Simulation summary

When β-triniobium octabromide is calculated with revTPSS (remark: it relaxed far from the starting structure; without LO-TO splitting), the highest Γ-point phonon frequency is 306 1/cm. Experimentally, it has a highest zone-centre phonon of 310 cm⁻¹ (300 K, polarized Raman scattering).
When portlandite (calcium dihydroxide) is calculated with rVV10 (remark: without LO-TO splitting), the highest Γ-point phonon frequency is 3613 1/cm. Experimentally, it has a highest zone-centre phonon of 3645 cm⁻¹ (brucite type, powder, infrared spectroscopy).
When K3YF6 (potassium hexafluoroyttrate) (P2_1/c) is calculated with r2SCAN, harmonic (remark: without LO-TO splitting), the highest Γ-point phonon frequency is 464 1/cm.
When TlCl (thallium monochloride) (Pm-3m) is calculated with PET-OMAD, harmonic, on a structure that the potential relaxed and DFT didn't (remark: without LO-TO splitting), the highest Γ-point phonon frequency is 52 1/cm. Experimentally, it has a zone-centre TO phonon of 63 cm⁻¹ (infrared reflectivity oscillator fit).
We ran PBE+D3 on YVO4 (I41/amd) (remark: without LO-TO splitting) and found that its highest Γ-point phonon frequency is 892 1/cm. In the lab, it shows a highest zone-centre phonon of 891.1 cm⁻¹ (Raman).
When rock-salt barium monoselenide is calculated with r2SCAN+D3 (remark: without LO-TO splitting), the highest Γ-point phonon frequency is 110 1/cm. Experimentally, BaSe (Fm-3m) has a highest zone-centre phonon of 100 cm⁻¹ (infrared reflection TO mode).
We ran AM05 on B2 thallium monobromide (remark: without LO-TO splitting) and found that its highest Γ-point phonon frequency is 23 1/cm. Experiment gives TlBr (Pm-3m) a zone-centre TO phonon of 43 cm⁻¹ (table mostly at 300 K).
When rock-salt europium monoselenide (Fm-3m) is calculated with HSEsol (remark: without LO-TO splitting), the highest Γ-point phonon frequency is 127 1/cm. In the lab, it shows a zone-centre TO phonon of 134 cm⁻¹ (cubic, 2 K, IR measurement).
When 1T-titanium(IV) selenide is calculated with PET-MAD, harmonic, on a structure that the potential relaxed and DFT didn't (remark: without LO-TO splitting), the highest Γ-point phonon frequency is 321 1/cm.
We ran rVV10 on CuFeS2 (I-42d) (remark: without LO-TO splitting) and found that its highest Γ-point phonon frequency is 357 1/cm.
When LiNiPO4 (Pnma) is calculated with r2SCAN0 (remark: without LO-TO splitting), the highest Γ-point phonon frequency is 1187 1/cm.
When zinc-blende ZnS (F-43m) is calculated with PET-OMat, harmonic, on a structure that the potential relaxed and DFT didn't (remark: without LO-TO splitting), the highest Γ-point phonon frequency is 260 1/cm. When it is measured, the highest zone-centre phonon is 277 cm⁻¹ (Raman scattering at room temperature).
When scheelite-type barium tungsten oxide (I4_1/a) is calculated with PBE+D3 (remark: without LO-TO splitting), the highest Γ-point phonon frequency is 911 1/cm. Experiment gives BaWO4 (I41/a) a highest zone-centre phonon of 925 cm⁻¹ (spontaneous Raman).
When ZnCr2O4 (zinc chromite) (Fd-3m) is calculated with r²SCAN (remark: without LO-TO splitting), the highest Γ-point phonon frequency is 687 1/cm. Experimentally, it has a highest zone-centre phonon of 688 cm⁻¹ (cubic spinel, single crystal, 300 K, Raman scattering).
We ran AM05 on Nb2AlC MAX phase (P63/mmc) (remark: without LO-TO splitting) and found that its highest Γ-point phonon frequency is 659 1/cm.
When Cu3N (tricopper nitride) (Pm-3m) is calculated with BEEF-vdW (remark: without LO-TO splitting), the highest Γ-point phonon frequency is 601 1/cm. In experiments on Cu3N (cubic anti-ReO3, Pm-3m), the highest zone-centre phonon is 629.1 cm⁻¹ (film, FTIR reflectivity and transmissivity).